DFT results

Sc₂Ge₂S₅ (P-3m1) by LDA → cell volume per atom 19.4 Å³ per atom
strontium titanium trioxide (Amm2) by PBE+rVV10L → cell volume per atom 12.2 Å³ per atom [measured: SrTiO3 (Pm-3m): volume 11.91 Å³/atom (diffraction)]